Simulation summary

Task: estimate the MGGAC result for Sr<sub>4</sub>Ni<sub>3</sub>PdIn<sub>4</sub> [Pm] (+2% biaxial strain in the (010) plane).
Answer: mean density of states in a window of roughly ±0.4 eV centred on E<sub>F</sub> 0.591 states/eV per atom

Q: What does HSE06+D3 give for C6H10Cl4N4Pt [P-1] (at 3 GPa)?
A: The calculated E<sub>g</sub>^dir is 4.033 eV.

Task: estimate the vdW-DF result for V<sub>2</sub>Pt<sub>2</sub>S<sub>6</sub>TeSe [Cm] (remark: doubtful: it includes the strain energy of another functional's geometry).
Answer: ΔH<sub>f</sub> -0.6 eV/atom

Q: What does DFT (PBEsol) give for Ti<sub>3</sub>VAl<sub>2</sub>N<sub>2</sub> [P-3m1] (P-3m1 order with 17% unlike pairs)?
A: The ΔH<sub>f</sub> is -1.2 eV/atom.

Q: What does LDA (VWN) give for Ti<sub>7</sub>Ru [I4/mmm]?
A: The mean density of states in a window of roughly ±0.2 eV centred on E<sub>F</sub> is 1.757 states/eV per atom.

As measured, unstrained GaSe (R3m) has a band gap of 2.1 eV (Photoluminescence).
Q: What does HSE06+D3 give for γ-GaSe [R3m] (+2.4% uniaxial strain along [1-100], other dimensions held)?
A: The calculated energy gap is 1.6 eV.

Q: What does hybrid DFT (HSE06) give for Ta<sub>2</sub>Ir [I4/mmm] (-2% uniaxial strain along [001])?
A: The mean density of states in a window of roughly ±0.2 eV centred on E<sub>F</sub> is 0.762 states/eV per atom and the ⟨v<sub>F</sub>⟩ is 4.230 10⁵ m/s.

Q: What does DFT (r2SCAN) give for Pb<sub>2</sub>Cd<sub>3</sub>SeTe<sub>4</sub> [I4mm] (at 3 GPa)?
A: The cell volume per atom is 28 Å^3/atom.

Q: What does DFT (PBEsol) give for MgCdZn<sub>2</sub>S<sub>4</sub> [I-42m]?
A: The harmonic mean of the directional hole effective masses is 0.427 m_0, the Voigt–Reuss–Hill shear modulus is 24.12 GPa, the polycrystalline Young's modulus (Hill) is 64.76 GPa, the elastic modulus C<sub>11</sub> is 85.11 GPa and the elastic modulus C<sub>12</sub> is 58.68 GPa.

Q: What does DFT (PBEsol) give for ScPtAuCu [Pmmm] (on the lattice of ScPtNiCu)?
A: The average nearest-neighbor distance is 2.651 Å and the mean distance between the gold site and the 12 closest atoms is 2.689 Å.

Q: What does DFT (r2SCAN) give for HfTi<sub>3</sub>O<sub>8</sub> [Immm] (+0.8% uniaxial strain along [100])?
A: The calculated energy gap is 2.4 eV.

Q: What does WC give for AgAlGeSe<sub>4</sub> [I-4]?
A: The cell volume per atom is 24 Å^3/atom.